According to GGA-PBE, the orthorhombic Ru2CoNi(110) surface (space group No. 47) (8.4 Å thick layer) has a work function of 5.10 eV.
At the RPBE level, hexagonal IrRh2Co9 (space group No. 189) (remark: doubtful: it includes the strain energy of another functional's geometry) shows a formation energy of 0.05 eV/atom.
According to HSE06@PBE, the trigonal ordered Al0.5Ga0.5N(11-20) surface (space group No. 156) (6.3 Å thick layer) has a theoretical band gap of 3.41 eV.
At the GGA-PBE level, the (010) surface of BaPSe3 (space group P21/c) (4.1 Å film) shows a work function of 4.32 eV.
At the GGA-PBEsol level, orthorhombic YSc3In2N6 (space group No. 25) shows an electron effective mass of 0.39 m_e.
According to HSE06@PBE, the (001) surface of rock-salt CsCl (space group Fm-3m) (13.8 Å film) has an ionization potential of 6.79 eV. In experiments on CsCl (Pm-3m), the ionisation energy is 7.71 eV (photoelectric threshold).
According to LDA, rhombohedral In2SiS (space group No. 160) has a formation energy of -0.11 eV/atom.
According to r²SCAN, fcc La (space group No. 225) has a volume of 36.8 Å³/atom. In experiments on it, the volume is 37.30 Å³/atom (diffraction).